Computed values

Calculations on MoPtRuW (space group Pmmm) (keeping the NbMoRuPt lattice) with r2SCAN+SOC yield a density of states within about 0.2 eV of the Fermi level of 0.546 states/eV per atom and a mean Fermi velocity of 5.780 10⁵ m/s.

With PET-OMAD-S (machine-learned potential), we obtain for Sr2HfS4 (space group Pbam) a shear modulus (Hill average) of 31.26 GPa, a Young's modulus (Hill average) of 79.35 GPa, a Poisson's ratio (Hill average) of 0.269, a longitudinal speed of sound in a polycrystal of 4.565 km/s, a transverse speed of sound in a polycrystal of 2.565 km/s and an elastic Debye temperature of 294.3 K.

Calculations on ScIr2Al3 (space group P6/mmm) with DFT (PBEsol) yield a volume of 16.1 Å³ per atom.

With hybrid DFT (HSE06), we obtain for Al3SbSe2 (space group Immm) (at 0.5 GPa) (remark: without LO-TO splitting) a top optical phonon of 289 cm⁻¹.

With hybrid DFT (HSE06), we obtain for CuMoPt<sub>2</sub> (space group Pmmm) a density of states within about 0.2 eV of the Fermi level of 0.517 states/eV per atom and a mean Fermi velocity of 6.224 10⁵ m/s.

Calculations on O<sub>8</sub>PbSi<sub>3</sub> (space group P2/m) with DFT (PBEsol) yield a volume of 9.2 Å³ per atom.

With hybrid DFT (HSE06), we obtain for ordered Cu<sub>2</sub>SnSTe<sub>1.5</sub>Se<sub>0.5</sub> (space group P1) a volume of 25.0 Å³ per atom.

With DFT (r2SCAN), we obtain for PrFe2 (space group Fd-3m) (remark: doubtful: the run may have ended in a false, metastable or unconverged electronic or spin state) a density of states within about 0.2 eV of the Fermi level of 2.554 states/eV per atom, a spin polarisation near the Fermi level of 40.71 % and a largest spin moment on one atom of 2.514 μB.

Calculations on CrV<sub>4</sub> (space group R-3m) with hybrid DFT (HSE06) yield a lowest optical phonon at the zone centre (negative if imaginary) of 216.5 cm⁻¹.

With WC, we obtain for Ba<sub>2</sub>CdH<sub>6</sub> (space group P-3m1) (keeping the Ba<sub>2</sub>MgH<sub>6</sub> lattice) a computed band gap of 1.24 eV.

With vdW-DF-cx, we obtain for L10 FePt (space group P4/mmm) (on the lattice of RuPt) a net moment of 1.64 μB per atom. In experiments on unstrained FePt (P4/mmm), the net moment is 1.7 μB/atom.

With DFT (r2SCAN), we obtain for Be2Cd2S3Se (space group P3m1) a mean electron mass of 0.22 electron masses.

Calculations on CeNaSe<sub>2</sub> (space group R-3m) with DFT (PBEsol) yield an energy of formation of -1.56 eV per atom.

Calculations on As<sub>2</sub>Bi<sub>6</sub>La<sub>3</sub>Sb (space group C2/m) with MVS yield a density of states within about 0.4 eV of the Fermi level of 0.541 states/eV per atom.

With HISS, we obtain for MgCd2Hg2Se5 (space group I-4m2) (-2.4% uniaxial strain along [110]) a volume of 28.0 Å³ per atom.

With DFT (PBEsol), we obtain for Li2InAlSe4 (space group I-4) a static permittivity of 8.3.

Calculations on ScIrCoIn (space group F-43m) with PET-OMat-S (machine-learned potential) yield an energy of formation of -0.44 eV per atom.

Calculations on C<sub>2</sub>MoZr (space group R3m) with r2SCAN+SOC yield a volume of 14.4 Å³ per atom.

With r2SCAN-L, we obtain for Fe<sub>2</sub>MnNi (space group I4/mmm) ((001) plane strained biaxially by +2%, remaining dimensions unchanged) a density of states within about 0.2 eV of the Fermi level of 1.178 states/eV per atom, a mean Fermi velocity of 2.117 10⁵ m/s, a spin polarisation near the Fermi level of 3.06 % and a largest spin moment on one atom of 3.123 μB.

Calculations on In2ZnSnN4 (space group Pm) with HISS yield a computed smallest direct gap of 1.444 eV.

Calculations on Ag<sub>2</sub>Au<sub>3</sub>Sn (space group R32) with r2SCAN+SOC yield an energy of formation of -0.02 eV per atom.

Calculations on InIrPdSc (space group I-4m2) with optB88-vdW yield a volume of 17.2 Å³ per atom.

With AM05, we obtain for F<sub>4</sub>LaRb (space group P4/mmm) (remark: without LO-TO splitting) a top optical phonon of 362 cm⁻¹.

With SCAN+rVV10, we obtain for Hf3PbC (space group Cmcm) (remark: doubtful: it includes the strain energy of another functional's geometry) an energy of formation of -0.65 eV per atom.